Simulation summary

[DFT-r2SCAN] TaNb2C (space group P63/mmc, #194): volume per atom = 15.3 Å³ per atom
[DFT-r2SCAN] CaV2PdO8 (space group P-3, #147): m_e* = 2.78 m_e
[DFT (LDA)] Ca2GaAl (space group Cmcm, #63): volume per atom = 23.0 Å³ per atom
[SevenNet-0+D3(BJ) (machine-learned potential)] In3Al2P2Sb3 (space group R3m, #160) (remark: without LO-TO splitting): top zone-centre optical mode = 416 cm^-1
[DFT-HSE06] A15 W, +0.5% strain applied along the [110] axis: volume per atom = 16.1 Å³ per atom [observed: unstrained W (Pm-3n): volume 16.42 Å³/atom (diffraction)]
[DFT-PBEsol] Na4Ta3NbO12 (space group Im-3m, #229) (remark: doubtful): harmonic mean of the directional hole effective masses = 1.612 m_e
[DFT-HSE06] AuAlSe2 (space group C2/m): theoretical energy band gap = 1.87 eV
[DFT-HSE06] Ti2Ru2NiCuAl2 (space group P-4m2, #115): volume per atom = 13.4 Å³ per atom
[r2SCAN+D3(BJ)] C2ZnN2S2 (space group P21/c, #14) (remark: doubtful): harmonic mean of the directional hole effective masses = 3.323 m_e
[PET-OMat-S (machine-learned potential)] BeHgZnSe3 (space group Imm2, #44): wavenumber of the lowest-lying optical phonon at the Brillouin zone centre (negative if imaginary) = 27.61 cm^-1
[PET-OMAD-S (machine-learned potential)] Nb8Ni3Ru (space group C2/m, #12), -3% (001) biaxial strain, out-of-plane dimension fixed: wavenumber of the lowest-lying optical phonon at the Brillouin zone centre (negative if imaginary) = 62.35 cm^-1
[DFT-PBEsol] TaNbMoP3 (space group R3, #146): elastic constant C33 = 441.3 GPa, elastic constant C44 = 201.4 GPa, Poisson's ratio ν_H in the Hill approximation = 0.242, polycrystalline longitudinal elastic wave velocity v_l = 6.809 km/s, polycrystalline shear wave velocity = 3.972 km/s, Debye temperature Θ_D from the average sound velocity = 531.3 K
[DFT-HSE06] Mn3FeRu2Ni3Ga3 (space group Imm2, #44): ΔE_f = -0.33 eV atom⁻¹
[DFT (LDA)] Sb2Al2N3P (space group P3m1, #156): volume per atom = 14.8 Å³ per atom
[rVV10] FeTaSe3 (space group P21/m, #11) (remark: not the ground state): Poisson's ratio ν_H in the Hill approximation = 0.277
[DFT (LDA)] KRbRuO2Cl4 (space group I-4m2, #119): one-third of the trace of the high-frequency dielectric tensor = 3.167, polarization-averaged long-wavelength refractive index = 1.780
[DFT-r2SCAN] PbMgBiH (space group P4/nmm): volume per atom = 23.4 Å³ per atom
[DFT-PBEsol] LiZn2GaSe4 (space group I-42m): m_e* = 0.14 m_e
[DFT-PBEsol] KGaSe2 (space group C2/c, #15), +1.6% (001) biaxial strain (remark: without LO-TO splitting): top zone-centre optical mode = 280 cm^-1
[r2SCAN+rVV10] Lu2BiAsO8 (space group C2, #5), -2.4% (001) biaxial strain: strain-induced change in total energy = 11.88 meV per atom, mean biaxial stress (tension positive) = -6.935 GPa
[DFT-HSE06] MgY2Ag (space group Fm-3m, #225): volume per atom = 26.0 Å³ per atom
[DFT-HSE06] hexagonal CrSi2: theoretical min. direct gap = 1.630 eV [observed: smallest direct gap 0.67 eV (optical absorption)]
[DFT-PBEsol] PtSn2 (space group Pnnm): theoretical energy band gap = 0.00 eV
[DFT-PBEsol] Lu3S4 (space group C2/m, #12): bulk modulus B = 65 GPa